Computed values

MACE-MPA-0 (machine-learned potential) gives CdMg<sub>2</sub> (Cmcm) an average volume per atom of 22.0 A^3/atom.
PET-OMat-S (machine-learned potential) gives NiGaO<sub>3</sub> (R-3) (remark: not the ground state) an average volume per atom of 9.9 A^3/atom.
MACE-MPA-0 (machine-learned potential) gives RuCo2PtSi8 (Pmmm) an average volume per atom of 14.2 A^3/atom.
PBE gives Cd<sub>2</sub>Na<sub>4</sub>CS<sub>2</sub> (P4/mmm) an average volume per atom of 21.3 A^3/atom.
PBEsol+D3(BJ) gives B32 CdLi an average volume per atom of 16.8 A^3/atom.
r²SCAN+rVV10 gives BiSbSe<sub>2</sub>Te (R3m) an average volume per atom of 30.0 A^3/atom.
r2SCAN gives Ga<sub>2</sub>AlPAs<sub>2</sub> (Imm2) an average volume per atom of 21.9 A^3/atom.
GFN1-xTB (tight binding) gives Ni4GeSi3 (Pm) (remark: doubtful: it relaxed to a cell whose proportions differ from the given one's by over 8%) an average volume per atom of 13.8 A^3/atom.
PBE gives RhCo4Ni2 (R3m) (-1.5% biaxial strain in the (0001) plane) an average volume per atom of 11.3 A^3/atom.
vdW-DF-C09 gives K2NiF4-type dibarium stannate (-3.6% biaxial strain in the (001) plane) an average volume per atom of 15.8 A^3/atom. Experiment gives unstrained Ba2SnO4 (I4/mmm) a volume of 16.17 Å³/atom (diffraction).
PBEsol predicts that In<sub>6</sub>GaP<sub>7</sub> (R3m) (-2.4% biaxial strain in the (0001) plane) has an average volume per atom of 23.8 A^3/atom.
r2SCAN gives In<sub>3</sub>Sb (Pmm2) an average volume per atom of 27.7 A^3/atom.
PBE+D3(BJ) predicts that TiMoSe4 (P-6m2) (+2% uniaxial strain along [0001]) has an average volume per atom of 20.6 A^3/atom.
GFN1-xTB (tight binding) predicts that ordered Si<sub>0.5</sub>Ge<sub>0.25</sub>Sn<sub>0.25</sub> (Cm) (-1% uniaxial strain along [100]) has an average volume per atom of 24.5 A^3/atom.
rVV10 predicts that GeBiGa<sub>3</sub>Te<sub>7</sub> (P3m1) (-0.75% biaxial strain in the (0001) plane) has an average volume per atom of 29.9 A^3/atom.
PBE predicts that matlockite-type SrFCl has an average volume per atom of 20.4 A^3/atom. In experiments on it, the volume is 19.74 Å³/atom (diffraction).
AM05 predicts that ordered PbS<sub>0.5</sub>Se<sub>0.5</sub> (P4/mmm) has an average volume per atom of 27.8 A^3/atom.
PBE predicts that WO3 (P4/nmm) has an average volume per atom of 14.3 A^3/atom. In experiments on WO3 (P4/nmm), the volume is 13.83 Å³/atom (diffraction).
SevenNet-l3i5 (machine-learned potential) gives Ti<sub>2</sub>WHfO<sub>8</sub> (Imm2) (-0.8% uniaxial strain along [010]) an average volume per atom of 11.6 A^3/atom.
PBEsol predicts that TaNb3P4 (Pmmm) has an average volume per atom of 15.8 A^3/atom.
LDA predicts that ordered Na<sub>0.25</sub>Rb<sub>0.75</sub>H (Pmmm) has an average volume per atom of 21.6 A^3/atom.
PBEsol predicts that NbHf<sub>3</sub>O<sub>8</sub> (Pmm2) has an average volume per atom of 10.7 A^3/atom.
PBE predicts that Si<sub>2</sub>CGe (P3m1) (-3% biaxial strain in the (0001) plane) has an average volume per atom of 14.8 A^3/atom.
r2SCAN gives ordered Ta<sub>0.4</sub>Nb<sub>0.6</sub>C (Immm) an average volume per atom of 11.2 A^3/atom.